crystal & symmetry & case & theory & remark & result & experiment \\
\hline
Li$_4$H$_{16}$PN$_3$C$_4$O$_{12}$ & No. 1 & - & rVV10 & doubtful: it relaxed to a cell whose proportions differ from the given one's by over 8% & calculated direct band gap 4.652 eV & - \\
CoGe$_2$PdSi$_2$ & No. 166 & - & MACE-MPA-0 (machine-learned potential) & - & min. optical phonon freq. at Γ (imag. as negative) 50.23 cm-1 & - \\
Nb2AuAl & I4/mmm & - & vdW-DF3-opt1 & - & ΔH$_f$ -0.33 eV per atom & - \\
Al$_2$O$_5$Sn & No. 58 & - & r²SCAN & - & ΔH$_f$ -2.59 eV per atom & - \\
double perovskite AlNbO$_6$Sr$_2$ & - & - & r2SCANh & - & calculated E$_g$ 4.38 eV & - \\
Al2SSe2 & Cc & +1% uniaxial strain along [001] & GGA-PBEsol & - & electron effective mass m* 0.22 m_0 & - \\
CaCoOS & No. 36 & - & r²SCAN & - & maximum atom-resolved spin moment 2.374 μ_B & CaCoOS (P63mc): ordered moment = 2.72 μB (for Co, 8 K, neutron powder diffraction) \\
Ge$_4$PtV$_2$ & No. 166 & - & r²SCAN & - & volumetric mass density 8.162 g/cm^3; mean nearest-neighbour distance 2.551 angstrom; lattice constant a 3.751 angstrom; unit-cell parameter c 29.43 angstrom; average V-site bond length (8 nearest neighbors) 2.659 angstrom & - \\
CsRb3Cd4O2Te4 & P1 & - & SevenNet-l3i5 (machine-learned potential) & - & ΔH$_f$ -0.92 eV per atom & - \\
Pt7Al & Fm-3m & +1% uniaxial strain along [111] & HSE06 & - & calculated E$_g$ 0.00 eV & - \\
Co$_2$La$_2$Pb & No. 166 & - & GGA-PBEsol & - & ΔH$_f$ 0.06 eV per atom & - \\
AlF$_6$Na$_3$ & No. 139 & - & HSE06 & - & volumetric mass density 2.400 g/cm^3; mean nearest-neighbour distance 1.930 angstrom; lattice constant a 6.132 angstrom; unit-cell parameter c 7.727 angstrom; average first-shell bond length around the Na site 2.257 angstrom & AlF6Na3 (cryolite, P21/c): density = 2900 kg/m³ (298 K) \\
α-O & - & -3% biaxial strain in the (100) plane & r2SCAN0 & - & magnetization M 1.00 μB per atom & - \\
Ga$_5$LuNi & No. 123 & - & HSE06 & - & min. optical phonon freq. at Γ (imag. as negative) 88.28 cm-1 & - \\
Br$_4$OW & No. 79 & - & r2SCAN+rVV10 & - & volume 26.2 Å³ per atom & - \\
BeCd$_6$S$_3$Te$_4$ & No. 160 & - & HSE06 & - & calculated E$_g$ 0.95 eV & - \\